orthorhombic Ba2LaCu3O7
functional: vdW-DF2
volume per atom: 15.3 Å3/atom

NiPt in P-6m2, ε_[0001] = +1.2%, uniaxial
functional: LDA
magnetization M: 0.51 Bohr magnetons per atom
experiment: unstrained Ni0.5Pt0.5 (alloy, Fm-3m): saturation moment per atom = 0.22 μB (average moment per atom)

W3Mo in R-3m, (0001) in-plane biaxial strain of -1%
functional: EAM (force field)
elastic strain energy: 5.347 meV/atom
average in-plane normal stress (+ tensile, − compressive): -5.431 GPa

Al4TeSe2S in P3
functional: r²SCAN+rVV10
computed energy band gap: 1.39 eV

rocksalt ZrC in Fm-3m, ε_[001] = +1.5%, uniaxial
functional: PET-MAD-S 1.6 (machine-learned potential)
wavenumber of the lowest-lying optical phonon at the Brillouin zone centre (negative if imaginary): 350.2 cm⁻¹

TiZn2 in Fd-3m
functional: LDA
remark: without LO-TO splitting
maximum zone-center phonon frequency (no LO-TO splitting): 384 cm⁻¹

GeYSbSe4, sheet
functional: rev-vdW-DF2
EA: 4.82 eV

ZrTiN2 in R-3m
functional: PBEsol
remark: doubtful: it includes the strain energy of another functional's geometry
energy difference ΔE with respect to the P3m1 phase: -1.69 meV/atom

Ti2GaP3 in P-6m2
functional: r2SCAN
volume per atom: 16.2 Å3/atom

GeSn8C in Imm2
functional: MACE-MPA-0 (machine-learned potential)
wavenumber of the lowest-lying optical phonon at the Brillouin zone centre (negative if imaginary): 17.37 cm⁻¹

Rb2PbO2 in P2_12_12_1
functional: PBEsol
wavenumber of the lowest-lying optical phonon at the Brillouin zone centre (negative if imaginary): 25.68 cm⁻¹

GaAlP2 in P3m1
functional: MACE-MPA-0 (machine-learned potential)
heat of formation: -0.53 eV per atom

Sr2Mn2ZnSn3 in I4mm
functional: PBEsol
volume per atom: 25.7 Å3/atom

B19 WIr in Pmma
functional: LDA
electronic DOS in a window of about ±0.2 eV centered on the Fermi energy: 0.627 states/eV per atom
average Fermi velocity: 5.736 10⁵ m/s

Cd2Sn2S3Se in Cm
functional: GLLB-SC
directional harmonic mean hole mass ⟨1/m_h*⟩⁻¹: 0.444 m₀

perovskite RbMnF3 in Pm-3m
functional: PBEsol
electron effective mass: 0.47 m₀

Hf2TiTe6 in P-3m1
functional: AM05
electronic DOS in a window of about ±0.2 eV centered on the Fermi energy: 0.392 states/eV per atom

CdI2-type PtSe2, (0001) in-plane biaxial strain of -2%
functional: rev-vdW-DF2
wavenumber of the lowest-lying optical phonon at the Brillouin zone centre (negative if imaginary): 167.2 cm⁻¹

Al2GaN2As in P3m1
functional: PBE+D3(BJ)
bulk modulus: 118 GPa

Zr2Fe3Ga in P6_3/mmc
functional: PBEsol
volume per atom: 14.2 Å3/atom

Cd2STe in P3m1, +1.5% (0001) biaxial strain, out-of-plane dimension fixed
functional: HSE06
computed energy band gap: 0.69 eV

RbPbInP2 in P-4m2
functional: PET-MAD-S 1.6 (machine-learned potential)
heat of formation: -0.16 eV per atom

SnGe2SiO8 in Immm
functional: PBEsol
heat of formation: -1.97 eV per atom

Pb2SnTiO6 in Fm-3m, at p = 3 GPa
functional: PBEsol
Voigt–Reuss–Hill shear modulus: 71.91 GPa
Young's modulus (Voigt–Reuss–Hill average): 191.5 GPa
C11: 320.7 GPa
C12: 124.0 GPa
C44: 58.20 GPa

CsIn2FeF10 in Pmma
functional: r2SCAN
largest single-site spin moment (m_max): 4.290 μ_B

pyrite-type IrO2
functional: r2SCAN
transverse elastic wave velocity in the polycrystal: 3.500 km/s
θ_D from the mean sound velocity: 545.5 K

GaAl2P2As in Imm2
functional: CHGNet 0.3.0+D3(BJ) (machine-learned potential)
wavenumber of the lowest-lying optical phonon at the Brillouin zone centre (negative if imaginary): 83.54 cm⁻¹

B2 MgLa
functional: r2SCAN
volume per atom: 31.6 Å3/atom
experiment: volume = 31.29 Å³/atom (diffraction)

BiPO4 in Cmcm
functional: PBE+D3
directional harmonic mean hole mass ⟨1/m_h*⟩⁻¹: 0.756 m₀

LaH2F in P6/mmm
functional: PW91
electron effective mass: 1.92 m₀

marcasite CrSb2
functional: LDA (VWN)
remark: not the ground state
magnetization M: 0.67 Bohr magnetons per atom
experiment: CrSb2 (I4/mcm): saturation moment per atom = 0.4 μB (saturation moment)

ZrAsBr, isolated sheet
functional: PBEsol
remark: doubtful
EA: 3.56 eV